Relaxed structures from a DFT study of Pt on Y's site in YOF (R-3m)

They can include metastable forms and reference structures, such as a clean host or a free molecule. Learned potentials proposed many of the starting structures, and made any amorphous part.

A periodic cell (F22O22PtY21, charge +1), relaxed in r2SCAN with forces of up to 0.19 eV/Å left:
66
Lattice="7.5924 -6.5752 0 -7.5924 -2.1917 6.2998 -1.8981 -7.6711 -6.2998" pbc="T T T"
F -0.062 -8.759 -5.521
Y 3.708 -13.155 -4.563
Y 1.895 -9.875 -4.552
Y -1.905 -9.819 -4.544
O 1.947 -7.672 -4.022
O 3.796 -11.067 -3.93
O -0.095 -10.953 -3.937
O -1.906 -7.466 -3.899
O -0.024 -13.176 -2.261
O 1.946 -9.888 -2.338
O 5.703 -9.811 -2.299
O -1.914 -9.436 -2.266
O -3.839 -6.831 -2.176
O 0.055 -6.837 -2.198
Pt -1.897 -7.462 -1.916
Y 5.717 -7.651 -1.751
Y 3.8 -10.97 -1.721
Y -3.853 -10.914 -1.681
Y 0.038 -10.933 -1.69
Y -5.761 -7.753 -1.682
Y 1.966 -7.749 -1.681
Y 0.037 -4.373 -1.7
F -1.876 -5.515 -1.045
F -1.913 -11.866 -0.868
F -5.722 -11.997 -0.655
F 1.926 -12.009 -0.719
F 1.869 -5.465 -0.696
F 0.026 -2.214 -0.665
F -7.597 -8.831 -0.627
F 3.828 -8.82 -0.645
F -4.129 -9.009 -0.504
F 0.294 -9.009 -0.522
F -1.903 -7.625 0.229
F -1.865 -14.14 0.625
F -0.024 -11.167 0.742
F -5.761 -7.591 0.71
F 1.96 -7.618 0.723
F 5.755 -7.649 0.731
F -3.684 -4.431 0.68
F -0.088 -4.401 0.672
F 3.741 -4.354 0.709
F -3.753 -11.141 0.774
Y -7.51 -8.77 1.748
Y -3.778 -8.788 1.715
Y 0.026 -8.779 1.701
Y 3.797 -8.765 1.74
Y -5.683 -5.51 1.744
Y -1.884 -12.09 1.781
Y -1.897 -5.464 1.792
Y 1.861 -5.484 1.77
O 1.895 -9.889 2.246
O -1.873 -9.814 2.245
O -3.752 -6.622 2.28
O -0.049 -6.602 2.273
O 3.768 -6.562 2.307
O -7.573 -6.666 2.41
O -1.835 -3.263 2.373
O -3.77 -8.785 4.043
O 0.012 -8.76 4.02
O -5.667 -5.483 3.999
O -1.928 -5.478 4.033
O -3.858 -2.223 3.954
Y -5.711 -3.301 4.548
Y -3.797 -6.599 4.572
Y -0.018 -6.568 4.578
F -1.906 -7.662 5.672

A periodic cell (F22O22PtY21, charge +1, atomic moments summing to 1.8 μB), relaxed in r2SCAN with forces of up to 0.15 eV/Å left:
66
Lattice="7.5924 -6.5752 0 -7.5924 -2.1917 6.2998 -1.8981 -7.6711 -6.2998" pbc="T T T"
F -0.059 -8.769 -5.575
Y 3.76 -13.146 -4.598
Y -1.886 -9.907 -4.576
Y 1.895 -9.878 -4.535
O 3.795 -11.043 -3.965
O 1.867 -7.651 -3.979
O 1.948 -14.211 -3.941
O -0.018 -10.948 -3.924
O -1.906 -7.668 -3.92
O 5.692 -9.8 -2.35
O -0.016 -13.187 -2.273
O 1.959 -9.873 -2.308
O -1.891 -9.723 -2.21
O -3.652 -6.669 -2.193
O -0.126 -6.684 -2.208
Pt -1.9 -7.678 -1.95
Y 5.697 -7.644 -1.763
Y -3.849 -10.97 -1.691
Y 0.064 -10.968 -1.681
Y 3.848 -10.936 -1.702
Y -5.705 -7.727 -1.69
Y 1.923 -7.714 -1.691
Y -0.021 -4.362 -1.698
F 1.957 -12.078 -0.757
F 1.842 -5.509 -0.756
F -5.715 -12.031 -0.656
F -1.915 -12.009 -0.734
F -7.564 -8.796 -0.659
F 3.821 -8.783 -0.664
F -0.011 -2.224 -0.68
F -4.069 -8.948 -0.569
F 0.279 -8.942 -0.561
F -1.877 -5.16 -0.579
F -1.897 -7.672 0.174
F -1.883 -14.274 0.676
F 0.009 -11.117 0.716
F 5.743 -7.655 0.704
F -5.753 -7.615 0.722
F 1.991 -7.601 0.741
F 0.092 -4.361 0.744
F 3.737 -4.391 0.691
F -3.797 -11.064 0.771
F -3.848 -4.365 0.752
Y -1.894 -12.071 1.733
Y -7.564 -8.757 1.712
Y -3.813 -8.79 1.711
Y 0.016 -8.77 1.701
Y 3.798 -8.766 1.749
Y -1.905 -5.46 1.719
Y -5.69 -5.493 1.758
Y 1.895 -5.484 1.777
O -1.886 -9.805 2.223
O 1.865 -9.859 2.283
O -3.749 -6.621 2.255
O -0.052 -6.598 2.256
O -1.854 -3.281 2.331
O -7.6 -6.646 2.373
O -3.796 -8.789 4.015
O -0.004 -8.758 4.027
O -5.683 -5.482 3.998
O -1.927 -5.48 4.022
O -3.835 -2.223 3.968
Y -3.805 -6.594 4.55
Y -0.03 -6.573 4.552
Y -5.714 -3.296 4.555
F -1.925 -7.658 5.644

A periodic cell (F22O22PtY21, charge +3), relaxed in r2SCAN with forces of up to 0.18 eV/Å left:
66
Lattice="7.5924 -6.5752 0 -7.5924 -2.1917 6.2998 -1.8981 -7.6711 -6.2998" pbc="T T T"
F -0.058 -8.776 -5.584
Y 3.725 -13.117 -4.704
Y -1.894 -9.91 -4.663
Y 1.865 -9.871 -4.518
O 1.995 -14.169 -3.888
O 3.785 -11.089 -3.927
O -1.924 -7.643 -3.946
O 1.806 -7.623 -3.929
O -0.076 -10.91 -3.848
O 5.695 -9.764 -2.376
O -0.011 -13.196 -2.258
O 1.988 -9.87 -2.303
O -1.892 -9.492 -2.184
O -0.302 -6.786 -2.175
O -3.487 -6.755 -2.146
Pt -1.9 -7.669 -1.994
Y 5.708 -7.609 -1.796
Y 3.881 -10.862 -1.679
Y -5.756 -7.77 -1.668
Y 1.988 -7.737 -1.654
Y -0.019 -4.273 -1.69
Y -3.933 -11.015 -1.648
Y 0.153 -11.016 -1.635
F 1.747 -5.551 -0.884
F 2.06 -12.12 -0.834
F -1.922 -11.865 -0.829
F -5.741 -12.036 -0.652
F -7.584 -8.802 -0.676
F 3.833 -8.769 -0.665
F -0.023 -2.186 -0.702
F -4.046 -8.946 -0.595
F 0.286 -8.95 -0.578
F -1.857 -5.167 -0.614
F -1.881 -7.669 0.103
F -1.89 -14.206 0.625
F 0.04 -11.203 0.696
F -5.76 -7.611 0.695
F 2.029 -7.554 0.745
F 5.735 -7.647 0.683
F 3.663 -4.394 0.674
F 0.121 -4.335 0.712
F -3.835 -11.084 0.801
F -3.815 -4.342 0.756
Y -7.556 -8.739 1.619
Y -1.896 -12.06 1.723
Y -3.828 -8.795 1.709
Y 0.023 -8.749 1.687
Y -1.909 -5.437 1.718
Y 3.809 -8.749 1.755
Y -5.671 -5.489 1.755
Y 1.881 -5.472 1.801
O -1.88 -9.792 2.18
O -3.748 -6.625 2.236
O -0.06 -6.569 2.239
O 1.867 -9.848 2.252
O -7.603 -6.705 2.417
O -1.804 -3.245 2.386
O -3.793 -8.797 3.999
O -0.008 -8.725 4
O -5.692 -5.457 3.98
O -1.961 -5.477 4.015
O -3.854 -2.225 3.963
Y -3.836 -6.599 4.53
Y -0.055 -6.551 4.529
Y -5.733 -3.281 4.526
F -1.947 -7.638 5.615

A periodic cell (F22O22PtY21, charge -1), relaxed in r2SCAN with forces of up to 0.17 eV/Å left:
66
Lattice="7.5924 -6.5752 0 -7.5924 -2.1917 6.2998 -1.8981 -7.6711 -6.2998" pbc="T T T"
F 0.004 -8.783 -5.62
Y -1.891 -9.925 -4.597
Y 3.772 -13.139 -4.503
Y 1.913 -9.858 -4.547
O 0.032 -10.99 -4.006
O 3.817 -10.929 -4.029
O -1.875 -7.682 -4.033
O 1.938 -7.661 -4.039
O -3.995 -6.468 -2.358
O 0.022 -13.173 -2.285
O -1.93 -9.977 -2.311
O 1.932 -9.864 -2.271
O 5.699 -9.831 -2.31
Pt -1.059 -8.159 -2.297
O 0.075 -6.494 -2.317
Y 1.961 -7.668 -1.763
Y 0.049 -11.014 -1.742
Y 3.829 -11.007 -1.725
Y -3.831 -10.943 -1.727
Y -5.641 -7.686 -1.738
Y 5.686 -7.656 -1.732
Y -0.048 -4.369 -1.72
F -5.702 -12.052 -0.674
F -1.877 -12.087 -0.689
F -7.588 -8.784 -0.677
F 3.821 -8.729 -0.676
F 1.926 -5.487 -0.685
F -0.015 -2.19 -0.674
F 1.849 -12.036 -0.627
F -3.962 -8.863 -0.624
F -0.014 -8.77 -0.632
F -1.891 -5.282 -0.599
F -1.891 -14.286 0.692
F -3.767 -10.999 0.677
F -0.027 -10.932 0.686
F 1.871 -7.693 0.656
F 5.735 -7.655 0.697
F -5.725 -7.632 0.701
F -3.859 -4.365 0.701
F 0.067 -4.377 0.698
F 3.813 -4.385 0.701
F -1.897 -7.653 0.848
Y -1.902 -12.044 1.729
Y 3.783 -8.789 1.72
Y -7.539 -8.739 1.69
Y -3.757 -8.735 1.674
Y -5.719 -5.459 1.748
Y -1.911 -5.507 1.704
Y 1.915 -5.505 1.734
Y -0.039 -8.74 1.753
O -1.905 -9.868 2.304
O 1.861 -9.851 2.301
O -7.604 -6.564 2.288
O 0.02 -6.552 2.315
O 3.775 -6.627 2.252
O -3.834 -6.546 2.304
O -1.902 -3.3 2.262
O -3.784 -8.751 3.992
O -0.014 -8.754 4.023
O -5.717 -5.467 4.031
O -1.91 -5.477 4.01
O -3.82 -2.23 3.973
Y -3.804 -6.564 4.564
Y -0.01 -6.559 4.572
Y -5.706 -3.283 4.561
F -1.912 -7.659 5.609

A periodic cell (F22O22PtY21, charge -3), relaxed in r2SCAN:
66
Lattice="7.5924 -6.5752 0 -7.5924 -2.1917 6.2998 -1.8981 -7.6711 -6.2998" pbc="T T T"
F 0.163 -8.908 -5.693
O -1.887 -7.827 -4.666
Y -1.872 -9.952 -4.555
Y 1.947 -9.89 -4.563
Y 3.879 -13.213 -4.529
O 0.1 -10.992 -3.99
O 3.81 -10.991 -4.021
O 1.911 -7.686 -4.016
O -1.876 -10.055 -2.378
O 5.675 -9.742 -2.376
O 0.006 -13.176 -2.255
O -5.745 -9.905 -2.297
O 1.94 -9.882 -2.326
O 0.135 -6.579 -2.257
O -3.912 -6.585 -2.244
Pt -1.888 -6.642 -2.203
Y 3.865 -10.977 -1.723
Y -3.752 -10.924 -1.743
Y 0.001 -10.925 -1.732
Y -5.687 -7.716 -1.687
Y 1.909 -7.722 -1.73
Y 5.686 -7.648 -1.724
Y -0.102 -4.399 -1.702
F -5.615 -12.114 -0.72
F -1.907 -12.056 -0.677
F 1.869 -12.058 -0.668
F -7.595 -8.803 -0.652
F 3.727 -8.836 -0.698
F 1.952 -5.497 -0.679
F -0.04 -2.21 -0.683
F -3.983 -8.891 -0.589
F 0.198 -8.884 -0.584
F -1.915 -4.513 -0.248
F -1.868 -14.163 0.648
F 5.491 -7.738 0.606
F -3.771 -11.01 0.718
F -0.035 -11.021 0.718
F -5.747 -7.638 0.73
F 1.949 -7.635 0.728
F 3.824 -4.429 0.692
F -1.921 -7.59 0.806
F -4 -4.394 0.799
F 0.201 -4.412 0.752
Y -1.903 -12.07 1.739
Y -3.794 -8.75 1.708
Y 3.76 -8.805 1.749
Y -0.048 -8.734 1.699
Y -7.661 -8.805 1.774
Y -5.755 -5.484 1.779
Y -1.916 -5.501 1.764
Y 1.961 -5.497 1.779
O 1.804 -9.851 2.324
O -1.908 -9.821 2.259
O -7.61 -6.578 2.324
O -3.839 -6.573 2.338
O 0.027 -6.565 2.314
O 3.825 -6.612 2.345
O -1.948 -3.3 2.299
O -3.787 -8.777 4.019
O -0.026 -8.75 4.029
O -5.717 -5.477 4.047
O -1.884 -5.502 4.014
Y -3.816 -6.581 4.588
Y 0.003 -6.568 4.582
Y -5.73 -3.297 4.587
F -1.893 -7.653 5.638

A periodic cell (F22O22PtY21, charge -2, atomic moments summing to 0.9 μB), relaxed in r2SCAN:
66
Lattice="7.5924 -6.5752 0 -7.5924 -2.1917 6.2998 -1.8981 -7.6711 -6.2998" pbc="T T T"
F 0.068 -8.822 -5.653
Y 3.799 -13.176 -4.576
Y 1.923 -9.872 -4.579
Y -1.889 -9.938 -4.519
O -1.89 -7.751 -4.304
O 0.08 -10.978 -4.01
O 3.796 -10.983 -4.024
O 1.925 -7.685 -4.029
O -1.892 -10.104 -2.363
O 0.008 -13.171 -2.268
O 1.941 -9.877 -2.327
O 5.685 -9.814 -2.313
Pt -1.891 -6.752 -2.305
O -3.923 -6.578 -2.285
O 0.144 -6.573 -2.292
Y 3.817 -10.973 -1.739
Y -3.77 -10.937 -1.731
Y -0.005 -10.934 -1.727
Y -5.688 -7.722 -1.71
Y 1.909 -7.722 -1.727
Y 5.691 -7.665 -1.733
Y -0.036 -4.389 -1.723
F -5.681 -12.089 -0.698
F 1.881 -12.053 -0.671
F -7.595 -8.794 -0.667
F 3.771 -8.806 -0.691
F 1.921 -5.474 -0.676
F -0.02 -2.204 -0.681
F -1.897 -12.097 -0.647
F -3.979 -8.884 -0.602
F 0.187 -8.88 -0.603
F -1.902 -5.096 -0.429
F -1.879 -14.229 0.669
F -3.771 -11.017 0.702
F -0.031 -11.013 0.715
F 5.611 -7.721 0.65
F -5.74 -7.64 0.711
F 1.936 -7.637 0.708
F -3.919 -4.376 0.734
F 0.106 -4.381 0.747
F 3.821 -4.419 0.676
F -1.91 -7.639 0.83
Y -1.899 -12.084 1.745
Y -7.579 -8.779 1.729
Y -3.772 -8.758 1.698
Y 3.77 -8.793 1.736
Y -0.044 -8.748 1.693
Y -5.726 -5.471 1.744
Y -1.912 -5.517 1.776
Y 1.926 -5.487 1.764
O -1.906 -9.871 2.285
O 1.836 -9.856 2.3
O -7.592 -6.578 2.311
O -3.839 -6.57 2.322
O 0.025 -6.567 2.317
O 3.804 -6.603 2.307
O -1.951 -3.317 2.274
O -3.786 -8.775 4.016
O -0.019 -8.761 4.02
O -5.716 -5.475 4.025
O -1.899 -5.507 4.039
O -3.84 -2.227 3.988
Y -3.818 -6.585 4.573
Y 0.005 -6.57 4.578
Y -5.722 -3.297 4.568
F -1.894 -7.68 5.636

A periodic cell (F22O22PtY21, atomic moments summing to 0.9 μB), relaxed in r2SCAN with forces of up to 0.26 eV/Å left:
66
Lattice="7.5924 -6.5752 0 -7.5924 -2.1917 6.2998 -1.8981 -7.6711 -6.2998" pbc="T T T"
F -0.012 -8.779 -5.618
Y 3.748 -13.123 -4.523
Y 1.905 -9.853 -4.542
O 0 -10.976 -3.981
O 3.807 -10.924 -4.034
O -1.856 -7.689 -4.002
O 1.91 -7.645 -4.023
O -3.975 -6.474 -2.375
O 0.03 -13.178 -2.282
O -1.925 -9.888 -2.264
O 1.926 -9.86 -2.264
O 5.705 -9.833 -2.318
Pt -1.107 -8.135 -2.292
O 0.006 -6.552 -2.274
Y -3.856 -10.955 -1.708
Y 0.078 -11.045 -1.722
Y 3.839 -11.014 -1.725
Y -5.624 -7.689 -1.749
Y 2.003 -7.678 -1.745
Y 5.691 -7.651 -1.74
Y -0.051 -4.355 -1.718
F -1.879 -12.057 -0.71
F -5.708 -12.045 -0.668
F -7.576 -8.784 -0.68
F -0.046 -8.762 -0.654
F 3.838 -8.728 -0.672
F 1.897 -5.51 -0.714
F -0.017 -2.201 -0.678
F 1.873 -12.037 -0.632
F -3.957 -8.869 -0.624
F -1.884 -5.281 -0.599
F 1.865 -7.703 0.647
F -1.889 -14.298 0.693
F -3.777 -10.997 0.689
F -0.016 -10.947 0.687
F -5.716 -7.628 0.687
F 5.767 -7.642 0.708
F -3.839 -4.361 0.715
F 0.075 -4.381 0.686
F 3.783 -4.379 0.704
F -1.897 -7.652 0.845
Y -7.511 -8.719 1.621
Y 0.002 -2.286 1.642
Y -1.904 -12.046 1.73
Y 3.793 -8.79 1.722
Y -3.749 -8.735 1.674
Y -1.915 -5.513 1.71
Y 1.908 -5.511 1.737
Y -0.036 -8.741 1.755
Y -5.708 -5.457 1.753
O 3.773 -6.626 2.24
O -1.899 -9.873 2.298
O 1.868 -9.849 2.296
O -7.595 -6.605 2.303
O -3.836 -6.55 2.307
O 0.018 -6.55 2.317
O -1.86 -3.289 2.286
O -3.778 -8.757 3.991
O -0.011 -8.752 4.025
O -5.723 -5.464 4.032
O -1.919 -5.475 4.016
O -3.813 -2.232 3.968
Y -5.703 -3.281 4.547
Y -3.81 -6.566 4.563
Y -0.017 -6.558 4.568
F -1.922 -7.653 5.611

A periodic cell (F22O22PtY21, charge +2, atomic moments summing to 0.9 μB), relaxed in r2SCAN with forces of up to 0.23 eV/Å left:
66
Lattice="7.5924 -6.5752 0 -7.5924 -2.1917 6.2998 -1.8981 -7.6711 -6.2998" pbc="T T T"
F -0.062 -8.765 -5.533
Y 3.712 -13.139 -4.611
Y -1.907 -9.849 -4.584
Y 1.881 -9.871 -4.535
O 1.907 -14.209 -3.961
O 1.904 -7.652 -3.99
O 3.797 -11.076 -3.92
O -0.105 -10.948 -3.905
O -1.914 -7.499 -3.911
O 1.956 -9.88 -2.328
O 5.705 -9.789 -2.3
O -0.01 -13.187 -2.248
O -1.904 -9.386 -2.246
O -3.736 -6.854 -2.168
O -0.05 -6.887 -2.197
Pt -1.896 -7.508 -1.934
Y 5.712 -7.629 -1.761
Y 0.088 -10.976 -1.661
Y 3.824 -10.921 -1.71
Y -5.749 -7.761 -1.673
Y 1.963 -7.747 -1.665
Y 0.026 -4.325 -1.695
Y -3.897 -10.959 -1.649
F -1.868 -5.521 -1.061
F -1.914 -11.837 -0.876
F -5.73 -12.005 -0.652
F 1.976 -12.038 -0.746
F 3.813 -8.805 -0.651
F 1.82 -5.491 -0.733
F 0.022 -2.206 -0.666
F -7.588 -8.822 -0.636
F -4.109 -9.007 -0.513
F 0.309 -9.014 -0.52
F -1.891 -7.649 0.186
F -1.872 -14.149 0.622
F -0.005 -11.193 0.731
F 5.748 -7.657 0.719
F -5.759 -7.594 0.704
F 1.979 -7.6 0.738
F -3.663 -4.409 0.684
F -0.087 -4.381 0.676
F 3.713 -4.357 0.703
F -3.778 -11.138 0.792
Y -7.523 -8.762 1.701
Y -3.795 -8.795 1.725
Y 0.031 -8.774 1.705
Y -1.886 -12.081 1.775
Y 3.807 -8.756 1.751
Y -5.678 -5.511 1.752
Y -1.897 -5.456 1.805
Y 1.87 -5.485 1.784
O 1.902 -9.887 2.242
O -1.873 -9.809 2.234
O -3.75 -6.624 2.274
O -0.048 -6.591 2.271
O -7.582 -6.684 2.421
O -1.82 -3.251 2.408
O -3.785 -8.79 4.042
O 0.011 -8.752 4.019
O -5.673 -5.475 3.998
O -1.94 -5.486 4.042
O -3.862 -2.218 3.963
Y -5.716 -3.295 4.54
Y -3.814 -6.607 4.567
Y -0.021 -6.567 4.568
F -1.917 -7.659 5.665

A periodic cell (F22O22PtY21, charge +3), relaxed in r2SCAN with forces of up to 0.28 eV/Å left:
66
Lattice="7.5924 -6.5752 0 -7.5924 -2.1917 6.2998 -1.8981 -7.6711 -6.2998" pbc="T T T"
F -0.069 -8.761 -5.551
Y 3.715 -13.11 -4.672
Y -1.907 -9.887 -4.634
Y 1.861 -9.865 -4.497
O 1.972 -14.169 -3.892
O 3.788 -11.087 -3.9
O -1.925 -7.585 -3.893
O 1.819 -7.621 -3.923
O -0.105 -10.913 -3.845
O 1.978 -9.873 -2.291
O 5.698 -9.78 -2.311
O -0.012 -13.191 -2.236
O -1.897 -9.418 -2.181
O -0.23 -6.816 -2.165
O -3.563 -6.791 -2.128
Pt -1.901 -7.601 -1.927
Y 5.703 -7.609 -1.77
Y 3.867 -10.877 -1.666
Y -5.762 -7.774 -1.653
Y -0.012 -4.291 -1.674
Y -3.944 -11.009 -1.627
Y 0.139 -11.015 -1.62
Y 1.978 -7.74 -1.636
F 2.04 -12.097 -0.777
F -1.927 -11.838 -0.835
F 1.764 -5.531 -0.778
F -7.602 -8.805 -0.66
F -1.867 -5.384 -0.733
F -0.012 -2.181 -0.677
F -5.759 -12.03 -0.636
F -4.066 -8.969 -0.562
F 0.28 -8.966 -0.559
F 3.826 -8.766 -0.642
F -1.886 -7.734 0.197
F -1.896 -14.193 0.638
F 0.02 -11.201 0.724
F -5.764 -7.611 0.71
F 5.743 -7.639 0.708
F 3.677 -4.371 0.701
F -3.739 -4.348 0.747
F 0.016 -4.34 0.723
F -3.833 -11.107 0.818
F 2.008 -7.575 0.766
Y -7.552 -8.738 1.645
Y -3.814 -8.79 1.725
Y 0.011 -8.76 1.699
Y -1.9 -12.065 1.764
Y 3.803 -8.748 1.777
Y -5.674 -5.498 1.771
Y 1.87 -5.474 1.806
Y -1.904 -5.444 1.753
O -1.887 -9.811 2.222
O 1.877 -9.867 2.255
O -3.751 -6.62 2.253
O -0.056 -6.573 2.257
O -7.607 -6.702 2.435
O -1.805 -3.226 2.425
O -3.803 -8.792 4.025
O -0.009 -8.734 4.007
O -5.695 -5.471 4.004
O -1.962 -5.477 4.03
O -3.871 -2.222 3.98
Y -3.834 -6.603 4.549
Y -0.05 -6.559 4.544
Y -5.741 -3.29 4.538
F -1.943 -7.639 5.637

A periodic cell (F22O22PtY21, charge +2, atomic moments summing to 0.9 μB), relaxed in r2SCAN with forces of up to 0.23 eV/Å left:
66
Lattice="7.5924 -6.5752 0 -7.5924 -2.1917 6.2998 -1.8981 -7.6711 -6.2998" pbc="T T T"
F -0.035 -8.778 -5.563
Y 3.744 -13.139 -4.649
Y -1.86 -9.884 -4.609
Y 1.914 -9.885 -4.539
O 1.91 -7.661 -3.985
O 1.974 -14.205 -3.938
O 3.824 -11.083 -3.941
O -0.038 -10.944 -3.897
O -1.918 -7.576 -3.923
O 0.023 -13.197 -2.264
O 2.009 -9.897 -2.333
O 5.729 -9.812 -2.336
O -1.783 -9.468 -2.218
O -0.1 -6.917 -2.202
O -3.654 -6.768 -2.142
Pt -1.896 -7.585 -1.958
Y 5.736 -7.643 -1.773
Y -3.873 -10.996 -1.668
Y 0.137 -10.984 -1.659
Y 3.883 -10.937 -1.698
Y -5.71 -7.76 -1.68
Y 1.998 -7.759 -1.671
Y 0.03 -4.334 -1.687
F -1.89 -11.884 -0.861
F 2.014 -12.067 -0.751
F 1.822 -5.535 -0.811
F -5.699 -12.026 -0.663
F -7.555 -8.82 -0.659
F 3.853 -8.804 -0.665
F -1.816 -5.361 -0.734
F 0.028 -2.217 -0.687
F -4.026 -8.985 -0.581
F 0.386 -9.02 -0.521
F -1.852 -7.714 0.17
F -1.845 -14.2 0.628
F 0.026 -11.22 0.719
F 5.77 -7.664 0.692
F -5.725 -7.625 0.699
F 2.042 -7.581 0.738
F -3.723 -4.376 0.732
F 0.07 -4.357 0.715
F 3.721 -4.39 0.673
F -3.76 -11.119 0.775
Y -1.86 -12.091 1.749
Y -7.509 -8.778 1.674
Y -3.771 -8.807 1.698
Y 0.044 -8.775 1.695
Y 3.83 -8.763 1.747
Y -5.65 -5.512 1.745
Y -1.868 -5.46 1.723
Y 1.907 -5.487 1.783
O 1.904 -9.879 2.246
O -1.849 -9.826 2.219
O -3.718 -6.634 2.24
O -0.024 -6.594 2.25
O -7.561 -6.72 2.425
O -1.779 -3.253 2.384
O -3.755 -8.804 4.012
O 0.025 -8.749 4.012
O -5.654 -5.481 3.988
O -1.92 -5.49 4.009
O -3.827 -2.231 3.957
Y -3.789 -6.614 4.534
Y -0.007 -6.564 4.545
Y -5.695 -3.298 4.529
F -1.899 -7.655 5.638

A periodic cell (F22O22PtY21, charge +1, atomic moments summing to 1.9 μB), relaxed in r2SCAN with forces of up to 0.30 eV/Å left:
66
Lattice="7.5924 -6.5752 0 -7.5924 -2.1917 6.2998 -1.8981 -7.6711 -6.2998" pbc="T T T"
F -0.066 -8.735 -5.569
Y 3.707 -13.129 -4.721
Y 1.87 -9.842 -4.558
Y -1.924 -9.953 -4.469
O 3.757 -11.053 -3.95
O 0.033 -10.972 -4.003
O -1.917 -7.662 -3.98
O 1.844 -7.614 -3.964
O 1.959 -14.193 -3.935
O -1.906 -10.066 -2.319
O -5.749 -9.86 -2.305
O 1.921 -9.825 -2.308
O -0.006 -13.163 -2.249
O 5.67 -9.881 -2.23
Pt -1.906 -6.864 -2.246
O -3.733 -6.65 -2.225
O -0.073 -6.65 -2.236
Y -3.793 -10.935 -1.692
Y -0.038 -10.928 -1.685
Y 3.732 -10.845 -1.684
Y -5.741 -7.73 -1.682
Y 1.951 -7.705 -1.667
Y 5.711 -7.659 -1.736
Y 0.031 -4.244 -1.667
F 1.81 -5.481 -0.754
F 1.974 -12.068 -0.734
F -7.587 -8.774 -0.674
F 3.785 -8.76 -0.662
F -0.005 -2.181 -0.679
F -1.945 -12.108 -0.607
F -5.74 -12.034 -0.648
F -4.008 -8.873 -0.57
F 0.202 -8.851 -0.572
F -1.894 -5.572 -0.636
F 3.763 -4.411 0.645
F -1.896 -14.297 0.701
F -0.014 -11.081 0.715
F 5.72 -7.661 0.713
F -5.771 -7.605 0.692
F 1.991 -7.579 0.73
F -3.785 -4.39 0.671
F -0.027 -4.377 0.704
F -3.812 -11.031 0.791
F -1.915 -7.692 0.877
Y -7.521 -8.743 1.607
Y -3.753 -8.773 1.728
Y -0.033 -8.751 1.711
Y -5.711 -5.46 1.74
Y -1.912 -12.094 1.773
Y 3.795 -8.768 1.767
Y -1.93 -5.521 1.791
Y 1.895 -5.478 1.789
O -1.885 -9.924 2.32
O 1.882 -9.853 2.269
O -3.858 -6.576 2.31
O 0.013 -6.55 2.313
O -1.955 -3.314 2.306
O -7.598 -6.647 2.389
O -3.783 -8.776 4.036
O -0.011 -8.744 4.026
O -1.936 -5.5 4.035
O -5.717 -5.439 4.013
Y -3.834 -6.565 4.551
Y -0.024 -6.545 4.557
Y -5.715 -3.274 4.55
F -1.916 -7.671 5.622

A periodic cell (F22O22PtY21, charge +1, atomic moments summing to 1.9 μB), relaxed in r2SCAN with forces of up to 0.24 eV/Å left:
66
Lattice="7.5924 -6.5752 0 -7.5924 -2.1917 6.2998 -1.8981 -7.6711 -6.2998" pbc="T T T"
F -0.013 -8.784 -5.621
Y 3.721 -13.106 -4.533
Y 1.894 -9.849 -4.521
O 3.793 -10.923 -4.032
O -1.863 -7.669 -4.02
O 1.865 -7.629 -3.977
O -0.043 -10.946 -3.922
O -3.932 -6.5 -2.377
O 0.045 -13.185 -2.268
O -1.918 -9.779 -2.263
O 5.713 -9.835 -2.324
Pt -1.179 -8.092 -2.282
O -0.067 -6.619 -2.263
O 1.926 -9.864 -2.244
Y -5.593 -7.697 -1.763
Y 0.126 -11.085 -1.674
Y -3.889 -10.989 -1.685
Y 3.858 -11.038 -1.73
Y 2.063 -7.701 -1.704
Y 5.699 -7.648 -1.746
Y -0.038 -4.326 -1.715
F -1.892 -11.994 -0.753
F 1.858 -5.536 -0.764
F -5.706 -12.042 -0.67
F -7.569 -8.789 -0.698
F -0.086 -8.757 -0.662
F 3.853 -8.742 -0.669
F -0.014 -2.202 -0.697
F 1.912 -12.045 -0.631
F -3.929 -8.892 -0.635
F -1.851 -5.293 -0.61
F 1.863 -7.706 0.641
F -1.886 -14.268 0.67
F -3.804 -10.994 0.718
F -0.007 -10.977 0.688
F -5.703 -7.639 0.665
F 5.775 -7.643 0.703
F -3.805 -4.364 0.727
F 0.098 -4.369 0.676
F 3.727 -4.363 0.712
F -1.904 -7.648 0.845
Y -7.507 -8.711 1.554
Y -0.006 -2.285 1.586
Y -1.915 -12.05 1.736
Y 3.8 -8.79 1.724
Y -3.751 -8.74 1.676
Y -1.918 -5.517 1.711
Y -0.034 -8.736 1.756
Y -5.695 -5.463 1.756
Y 1.904 -5.504 1.756
O 3.769 -6.625 2.232
O -1.893 -9.876 2.289
O 1.871 -9.851 2.286
O -7.586 -6.641 2.323
O -3.837 -6.561 2.315
O 0.018 -6.542 2.316
O -1.825 -3.277 2.32
O -3.765 -8.767 3.991
O -0.013 -8.744 4.022
O -5.722 -5.457 4.03
O -1.929 -5.484 4.015
O -3.807 -2.237 3.963
Y -5.698 -3.272 4.533
Y -3.815 -6.573 4.568
Y -0.022 -6.556 4.566
F -1.935 -7.647 5.629
